Calculated properties

Task: estimate the r2SCAN meta-GGA result for Ag substituting for Pt in CrPtPd6 (P4/mmm) (1 in 4).
Answer: lattice constant a 5.521 Å, lattice constant c 3.919 Å, mean distance from the doped site to its 12 nearest neighbours 2.794 Å and change in volume per atom 0.372 %

Task: estimate the r2SCAN meta-GGA result for CaRh2In (R-3m).
Answer: lattice constant a 4.603 Å, lattice constant c 14.76 Å, density 6.637 g/cm³, mean distance to the nearest neighbour 2.685 Å and mean distance from Ca to its 2 nearest neighbours 2.728 Å

Q: What does r2SCAN meta-GGA give for Pb_Sn in D019 Ti3Sn (P6_3/mmc) (1 out of 6)?
A: The lattice constant a is 5.898 Å, the lattice constant c is 4.759 Å, the mean distance from the doped site to its 12 nearest neighbours is 2.972 Å and the change in volume per atom is 0.515 %.

Q: What does r2SCAN meta-GGA give for Cl_Br in FrMnBr3 (P6_3/mmc) (1 out of 18) (remark: not the ground state)?
A: The lattice constant a is 7.764 Å, the lattice constant c is 6.527 Å, the mean distance from the doped site to its 2 nearest neighbours is 2.528 Å and the change in volume per atom is -0.585 %.

Task: estimate the HSE06+D3 result for ZrTiS4 (P2/m).
Answer: lattice constant a 5.903 Å, lattice constant b 3.529 Å, lattice constant c 6.116 Å, density 3.484 g/cm³, mean distance to the nearest neighbour 2.447 Å and β of the conventional cell 90.09 °

Q: What does r2SCAN meta-GGA give for Sc6ZnSe5 (C2/m)?
A: The lattice constant a is 6.704 Å, the lattice constant b is 11.60 Å, the lattice constant c is 6.697 Å, the density is 4.938 g/cm³, the mean distance to the nearest neighbour is 2.676 Å and the β of the conventional cell is 109.5 °.

Q: What does r2SCAN meta-GGA give for Au_Pt in RhPtCu2 (Cm) (1 out of 9)?
A: The lattice constant a is 4.643 Å, the lattice constant b is 2.679 Å, the lattice constant c is 8.713 Å, the mean distance from the doped site to its 12 nearest neighbours is 2.698 Å and the change in volume per atom is 0.486 %.

Task: estimate the r2SCAN meta-GGA result for Pd_Hg in wurtz-stannite Cu2HgSiS4 (1 out of 4).
Answer: lattice constant a 7.590 Å, lattice constant b 6.357 Å, lattice constant c 6.264 Å, mean distance from the doped site to its 4 nearest neighbours 2.453 Å and change in volume per atom -1.712 %

Q: What does r2SCAN meta-GGA give for VCoPt14 (P4/mmm)?
A: The lattice constant a is 5.497 Å and the lattice constant c is 7.915 Å.

Q: What does HSE06 hybrid DFT give for Be_Cd in wurtzite cadmium selenide (P6_3mc) (Be doping level: 25%)?
A: The lattice constant a is 4.155 Å, the lattice constant c is 6.945 Å, the mean distance from the doped site to its 4 nearest neighbours is 2.410 Å and the change in volume per atom is -10.58 %.

Task: estimate the r2SCAN meta-GGA result for In substituting for Ga (site 1 of 2) in Ga3Al5As8 (Pmm2) (1 in 6).
Answer: lattice constant a 4.036 Å, lattice constant b 8.065 Å, lattice constant c 11.39 Å, mean distance from the doped site to its 4 nearest neighbours 2.598 Å and change in volume per atom 1.414 %

Q: What does r2SCAN meta-GGA give for Li_Au in AuInSn (P6_3mc) (1 out of 8)?
A: The lattice constant a is 4.533 Å, the lattice constant c is 8.184 Å, the mean distance from the doped site to its 7 nearest neighbours is 2.989 Å and the change in volume per atom is -0.217 %.

Task: estimate the r2SCAN meta-GGA result for Sr2MnO3F (P4/nmm) (remark: not the ground state).
Answer: lattice constant a 3.794 Å and lattice constant c 13.43 Å

Q: What does r2SCAN meta-GGA give for Pd_Co in ZrCoNiSn (F-43m) (1 out of 8) (remark: doubtful: the cells may be in different spin or electronic states, so their differences needn't come from the stated change)?
A: The lattice constant a is 6.314 Å, the mean distance from the doped site to its 8 nearest neighbours is 2.773 Å and the change in volume per atom is 3.570 %.

Q: What does r2SCAN meta-GGA give for Bi_S (site 2 of 2) in Cd2SSe (Pmm2) (1 out of 6)?
A: The lattice constant a is 4.279 Å, the lattice constant b is 12.74 Å, the lattice constant c is 6.181 Å, the mean distance from the doped site to its 4 nearest neighbours is 2.832 Å and the change in volume per atom is 3.530 %.

Task: estimate the r2SCAN meta-GGA result for Na_Lu in zircon-type lutetium orthovanadate (1 out of 6).
Answer: lattice constant a 7.041 Å, lattice constant c 6.238 Å, mean distance from the doped site to its 8 nearest neighbours 2.427 Å and change in volume per atom 1.079 %

Q: What does r2SCAN meta-GGA give for YScAl2N4 (R3m)?
A: The lattice constant a is 3.108 Å and the lattice constant c is 30.42 Å.

Q: What does r2SCAN meta-GGA give for Li_Ni in D019 Ni3Sn (1 out of 18)?
A: The lattice constant a is 5.255 Å, the lattice constant c is 4.215 Å, the mean distance from the doped site to its 12 nearest neighbours is 2.619 Å and the change in volume per atom is 0.506 %.

Q: What does r2SCAN meta-GGA give for Pb_Ga (site 2 of 2) in In2Ga3N5 (Imm2) (1 out of 9)?
A: The lattice constant a is 3.347 Å, the lattice constant b is 16.83 Å, the lattice constant c is 4.761 Å, the mean distance from the doped site to its 4 nearest neighbours is 2.224 Å and the change in volume per atom is 3.780 %.

Q: What does r2SCAN meta-GGA give for Cd_Co in Ta2Co (I4/mcm) (1 out of 8)?
A: The lattice constant a is 6.174 Å, the lattice constant c is 4.966 Å, the mean distance from the doped site to its 10 nearest neighbours is 2.710 Å and the change in volume per atom is 3.121 %.

Task: estimate the r2SCAN meta-GGA result for La9In3N2 (P-3m1).
Answer: lattice constant a 7.278 Å and lattice constant c 8.919 Å

Q: What does GGA-PBEsol give for Si_Ge in MnCo2Ge (P4/mmm) (Si doping level: 25%)?
A: The lattice constant a is 3.888 Å, the lattice constant c is 2.974 Å, the mean distance from the doped site to its 14 nearest neighbours is 2.591 Å and the change in volume per atom is -1.253 %.

Q: What does r2SCAN meta-GGA give for germanium ditelluride (C2/c)?
A: The lattice constant a is 11.22 Å, the lattice constant b is 6.950 Å, the lattice constant c is 6.735 Å, the density is 4.763 g/cm³, the mean distance to the nearest neighbour is 2.605 Å and the β of the conventional cell is 119.5 °.

Task: estimate the r2SCAN meta-GGA result for Ga_Cu in β-CuCNS (P6_3mc) (1 out of 8).
Answer: lattice constant a 3.814 Å, lattice constant c 11.00 Å, mean distance from the doped site to its nearest neighbour 2.163 Å and change in volume per atom 2.135 %

Q: What does r2SCAN meta-GGA give for Pt5Sn (C2/m)?
A: The lattice constant a is 8.751 Å, the lattice constant b is 4.059 Å and the lattice constant c is 5.634 Å.

Q: What does GGA-PBEsol give for Ir3Co4Pt (P4mm)?
A: The lattice constant a is 2.643 Å and the lattice constant c is 14.22 Å.

Q: What does r2SCAN meta-GGA give for MgIr4NiGa2 (P4/mmm)?
A: The lattice constant a is 4.253 Å and the lattice constant c is 6.026 Å.

Task: estimate the r2SCAN meta-GGA result for Ni_Ta (6-fold site) in Ta3B2 (P4/mbm) (1 out of 18).
Answer: lattice constant a 6.156 Å, lattice constant c 3.286 Å, mean distance from the doped site to its 6 nearest neighbours 2.428 Å and change in volume per atom -0.908 %

Q: What does r2SCAN meta-GGA give for chalcopyrite ZnSnAs2 (I-42d)?
A: The lattice constant a is 5.862 Å and the lattice constant c is 11.77 Å.
Experiment gives it a = 5.851, c = 11.704 Å (chalcopyrite, 298 K).

Q: What does r2SCAN meta-GGA give for niobium digermanide (P3_212)?
A: The lattice constant a is 4.980 Å and the lattice constant c is 6.776 Å.

Q: What does r2SCAN meta-GGA give for CsCN4O2 (P-1)?
A: The lattice constant a is 5.433 Å, the lattice constant b is 7.375 Å, the lattice constant c is 7.426 Å, the density is 3.181 g/cm³, the mean distance to the nearest neighbour is 1.520 Å and the shortest distance between two atoms is 1.259 Å.
When CsCN4O2 (P-1) is measured, a = 5.393, b = 7.356, c = 7.428 Å (single crystal, 153 K, single-crystal X-ray diffraction, on the paper's own axes).

Task: estimate the r2SCAN meta-GGA result for Zr10Ga6N (P-31m).
Answer: lattice constant a 8.087 Å, lattice constant c 5.702 Å, density 6.913 g/cm³, mean distance to the nearest neighbour 2.615 Å and shortest distance between two atoms 2.326 Å